Computed values

hexagonal WC [P-6m2], -1.5% biaxial strain in the (0001) plane / GGA-PBE / volume: 10 A^3/atom; vs experiment: unstrained WC (P-6m2): volume 10.32 Å³/atom (diffraction)
w-BN [No. 186], +0.5% (10-10) biaxial strain / GFN1-xTB (tight binding) / strain energy: 0.926 meV/atom / average in-plane stress (σ_xx + σ_yy)/2 (tensile > 0): 4.977 GPa